Calculated properties

## In₂AlPAs₂ [Cm], ε_[010] = +0.8%, uniaxial
DFT-LDA results
computed direct band gap: 0.693 eV

## NiSiAs [F-43m]
DFT-LDA results
remark: without LO-TO splitting
top zone-centre optical mode: 233 cm-1

## HfZrC2 [R-3m], -3.6% biaxial strain in the (0001) plane
DFT (PBEsol) results
computed bandgap: 0.00 eV

## h-BN, (0001) biaxial strain, ε = +1%
non-SCC DFTB+LJ (tight binding) results
electron effective mass: 0.60 m_e

## Ge₃S₅Te, ultrathin sheet
DFT (PBE) results
computed bandgap: 0.00 eV

## SrTe2 [Pa-3]
DFT (PBE) results
shear modulus (VRH average): 6.42 GPa
Hill Young's modulus EH: 17.73 GPa
second-order elastic constant C11: 36.50 GPa
second-order elastic constant C12: 18.74 GPa
second-order elastic constant C44: 5.16 GPa

## AlPS₄ [I222]
PET-MAD-S 1.6+D3(BJ) (machine-learned potential) results
E − E(P4̄2c): 8.08 meV atom⁻¹

## Fe₂CoNi₂ [I4mm]
DFT (PBEsol) results
magnetization M: 1.58 μ_B/atom

## L21 YCu₂In
DFT (PBEsol) results
lattice parameter a: 6.538 angstrom
crystal density: 7.861 g/cm3
average nearest-neighbor distance ⟨dNN⟩: 2.831 angstrom
lab value: a = 6.601 Å (diffraction)

## HfGeSi₂O₈ [P3m1]
GLLB-SC results
computed bandgap: 7.39 eV

## BiSbSe2Te [R3m]
HSE06 hybrid DFT results
computed bandgap: 0.69 eV
lab value: BiSbSe2Te (tetradymite solid solution, R-3m): band gap 0.3 eV (77 K, scanning tunneling spectroscopy)

## Li₂TlIn [F4̄3m]
DFT (PBE) results
cell volume per atom: 21.6 Å³/atom